Simulation summary

Compound  Symmetry  System  Method  Remark  Result  experiment
monoclinic Ga2Se3 (gallium(III) selenide)  C2/m  two-dimensional crystal, N = 2 layers  r²SCAN  -  electron affinity (EA) 3.86 eV  -
tetragonal Co3PdNi2 intermetallic  P4/mmm  (101) face, 4.9 Å thick film  PBEsol  -  workfunction 4.93 eV  -
orthorhombic AuCu5 intermetallic  Cmmm  (100) face, 9.2 Å thick film  r²SCAN  doubtful: the k-mesh, or the interpolation on it, may be too coarse  near-Fermi-level density of states (DOS, window half-width ≈ 0.2 eV) 0.405 states/eV per atom  -
FeSi (iron monosilicide)  -  (110) thin film, thickness ≈ 14 Å  rev-vdW-DF2  -  computed band-gap energy 0.00 eV  -
orthorhombic iron cobalt silicide FeCoSi  Pnma  -  PBEsol  -  near-Fermi-level density of states (DOS, window half-width ≈ 0.4 eV) 1.139 states/eV per atom; spin polarization near the Fermi level -27.81 %; highest spin magnetic moment among all atomic sites 1.407 Bohr magnetons  -
orthorhombic ZnSnO3 (zinc metastannate)  Pnc2  (010) face, 11.7 Å thick film  HSE06  -  computed minimum direct energy gap 2.562 eV  bulk ZnSnO3 (R-3): band gap = 3.7 eV (powder, optical absorption)
orthorhombic LaNi3Zn2 intermetallic  Cmcm  -  WC  doubtful: it includes the strain energy of another functional's geometry  formation energy -0.24 eV atom⁻¹  -
Cu8Al intermetallic  -  (100) thin film, thickness ≈ 8 Å, indexed as {110} in the underlying cubic cell, Co substituted for the outermost Cu  SOGGA  -  net magnetization 0.51 μB per atom  -
tetragonal AsBe2PSr  I4mm  neutral beryllium-site vacancy (V_Be), 25-atom simulation cell  PBEsol+D3(BJ)  -  highest spin magnetic moment among all atomic sites 0.000 Bohr magnetons  -
tetragonal CrPt2Au intermetallic  P4/mmm  substitutional copper on the platinum site (Cu_Pt), 1 out of 16  PBEsol  -  length of lattice vector a 3.928 angstrom; cell parameter along the c axis 3.866 angstrom; avg. dopant–NN distance (12 neighbors) 2.743 angstrom; relative change in volume per atom -0.508 %  -
BeSe (beryllium selenide)  -  substitutional arsenic on the selenium site (As_Se) in a sheet, dopant: As, 12.5%  HSE06  -  computed widest gap in the density of states around EF 3.019 eV; computed HOMO-LUMO energy gap ΔEHL 0.000 eV  -
tetragonal yttrium osmium silicide YOs2Si2  I4/mmm  neutral osmium-on-silicon antisite defect (Os_Si), 25-atom simulation cell  r²SCAN  -  near-Fermi-level density of states (DOS, window half-width ≈ 0.4 eV) 0.535 states/eV per atom  -
RhCo2  P4/nmm  (100) surface, 6.5 Å film  r²SCAN  -  near-Fermi-level density of states (DOS, window half-width ≈ 0.2 eV) 1.154 states/eV per atom; spin polarization near the Fermi level -54.27 %; highest spin magnetic moment among all atomic sites 2.092 Bohr magnetons  -
B2 AlIr  -  substitutional tin on the iridium site (Sn_Ir), 1 out of 16  LDA  -  near-Fermi-level density of states (DOS, window half-width ≈ 0.4 eV) 0.387 states/eV per atom  -
CsH  P63/mmc  neutral Cs vacancy, 36-atom cell, Cs-rich  PBEsol+D3(BJ)  -  formation energy 2.85 eV  -
PS3Zn  -  two-dimensional crystal  HISS  -  ionization potential (IP) 7.58 eV  -